Simulation summary

| compound | space group | system | functional | remark | result | experiment |
|---|---|---|---|---|---|---|
| MgHfPd2 | Fm-3m | (111) biaxial strain, ε = +3% | DFT (PBEsol) | - | DOS within ~0.2 eV of EF 0.577 states/eV per atom; mean carrier speed at the Fermi energy 5.964 10⁵ m/s; E_strained − E_unstrained 20.26 meV atom⁻¹; average in-plane normal stress (+ tensile, − compressive) 6.299 GPa | - |
| PdAuAgIn | P42/mmc | - | r2SCAN meta-GGA | - | cell volume per atom 17.4 Å³ per atom | - |
| GaAsO4 | Cmmm | fixed AlAsO4 cell | MS2 | - | calculated E_gap 1.96 eV | - |
| Sn2GeSTe2 | P3m1 | - | r2SCAN meta-GGA | - | ΔHf -0.21 eV per atom | - |
| AlB3N4 | Cm | +0.8% uniaxial strain along [100] | RS-DDH | - | calculated smallest direct gap 4.785 eV | - |
| NiSbTe | Pmn21 | - | HSEsol | - | DOS within ~0.2 eV of EF 0.408 states/eV per atom | - |
| SrPdAuSi2 | I-4m2 | -2.4% strain applied along the [110] axis | vdW-DF2 | - | calculated E_gap 0.00 eV | - |
| In3AlBi4 | P-4m2 | - | PET-OMat-S (machine-learned potential) | - | polycrystalline shear modulus in the Voigt-Reuss-Hill approximation 15.26 GPa; Young's modulus E in the Hill approximation 39.57 GPa; second-order elastic constant C11 56.58 GPa; second-order elastic constant C12 15.14 GPa; second-order elastic constant C13 25.45 GPa; second-order elastic constant C33 46.44 GPa | - |
| Ca2Nb2O7 | C2/m | - | HLE16 | doubtful | harmonic mean of the directional hole effective masses 2.960 m_0 | - |
| Ta2CrMn3 | R-3m | - | SevenNet-0 (machine-learned potential) | - | ΔHf -0.26 eV per atom | - |
| NbMnPt2 | I4/mmm | - | SevenNet-l3i5 (machine-learned potential) | not the ground state | frequency of the lowest Γ-point optical mode (negative values denote imaginary frequencies) 83.20 cm^-1 | - |
| Mg3S2Se | R3m | - | LAK | doubtful: it includes the strain energy of another functional's geometry | ΔHf -1.60 eV per atom | - |
| CaCuB | P-6m2 | - | DFT-LDA | doubtful | mean carrier speed at the Fermi energy 4.575 10⁵ m/s | - |
| Y2Pt2Sn | Immm | - | DFT (PBEsol) | - | intrinsic resistivity at 300 K 33.1 micro-ohm cm | - |
| Ti3Pt4 | I4/mmm | on the lattice of Ti3Cu4 | DFT (PBEsol) | - | frequency of the lowest Γ-point optical mode (negative values denote imaginary frequencies) 80.94 cm^-1 | - |
| TiNiPd2 | P4/mmm | P = 6 GPa | TM | - | cell volume per atom 13.2 Å³ per atom | - |
| BaSn2 | Pnma | - | r2SCAN meta-GGA | - | cell volume per atom 37.3 Å³ per atom | BaSn2 (P-3m1): volume 34.65 Å³/atom (293 K, diffraction) |
| Mg4Cd2TeSe5 | P1 | - | WC | - | harmonic mean of the directional hole effective masses 0.494 m_0; energy of mixing ΔE_mix (reference states: Mg2CdTe3 and Mg2CdSe3, both in space group Cmc21) 7.104 meV atom⁻¹ | - |
| HfTiNbSn | P4mm | - | HSE06 hybrid DFT | - | cell volume per atom 19.5 Å³ per atom | - |
| LaAgSi | I41md | (001) biaxial strain, ε = +2.4% | r2SCAN+SOC | - | cell volume per atom 24.5 Å³ per atom | - |
| WAl3 | P4/mmm | - | HISS | - | calculated E_gap 0.00 eV | - |
| Mg4ZnSe5 | R3m | P = 1.5 GPa | HISS | - | calculated smallest direct gap 3.578 eV | - |
| InGa2P3 | Pmm2 | fixed InGa2As3 cell | HSE06 hybrid DFT | - | calculated E_gap 1.24 eV | - |
| In4P3Sb | I-42m | - | GFN1-xTB (tight binding) | - | polycrystalline shear modulus in the Voigt-Reuss-Hill approximation 18.36 GPa; Young's modulus E in the Hill approximation 50.20 GPa; second-order elastic constant C11 80.52 GPa; second-order elastic constant C12 54.56 GPa; second-order elastic constant C13 54.61 GPa; second-order elastic constant C33 78.57 GPa | - |
| Tl3VSe2S2 | Fmm2 | - | r2SCAN+SOC | - | ΔHf -0.66 eV per atom | - |
| Zr2InN | P63/mmc | +1% biaxial strain in the (11-20) plane | r2SCAN meta-GGA | - | DOS within ~0.2 eV of EF 0.410 states/eV per atom; E_strained − E_unstrained 3.127 meV atom⁻¹; average in-plane normal stress (+ tensile, − compressive) 2.767 GPa | - |
| LaNiSb | P63/mmc | - | HSE06 hybrid DFT | without LO-TO splitting | highest phonon wavenumber at q = 0 (without LO–TO splitting) 203 cm^-1 | - |
| MgMoN2 | P63/mmc | -4.5% biaxial strain in the (10-10) plane, other dimensions held | r2SCAN meta-GGA | - | E_strained − E_unstrained 91.75 meV atom⁻¹; average in-plane normal stress (+ tensile, − compressive) -37.18 GPa | - |
| PdCu4Sb | F-43m | - | r2SCAN meta-GGA | without LO-TO splitting | highest phonon wavenumber at q = 0 (without LO–TO splitting) 326 cm^-1 | - |
| KCa2InBr6 | R3 | - | r2SCAN meta-GGA | - | cell volume per atom 35.0 Å³ per atom | - |
| LaPdZnGe2 | I-4m2 | (110) biaxial strain, ε = +1% | LDA+SOC | - | DOS within ~0.2 eV of EF 0.263 states/eV per atom | - |
| In4AlN3Sb2 | Cm | - | DFT-LDA | doubtful: it includes the strain energy of another functional's geometry | ΔHf -0.15 eV per atom | - |